TeO$_{3}$ (tellurium trioxide) (R$\bar{3}$c, rhombohedral); HSE06; calculated energy band gap 2.93 eV [measured: band gap 3.25 eV (VF3-type rhombohedral (phase I, beta-TeO3), powder)]
Ge$_{8}$Se$_{7}$S (P$\bar{1}$, triclinic); r²SCAN+rVV10; calculated energy band gap 1.07 eV
BaNd$_{2}$PdO$_{5}$ (P4/mbm, tetragonal); an optimally tuned hybrid (remark: 4f levels left out); calculated energy band gap 4.49 eV
BTe (P6$_{3}$/mmc, hexagonal); HSE06+D3; calculated energy band gap 1.90 eV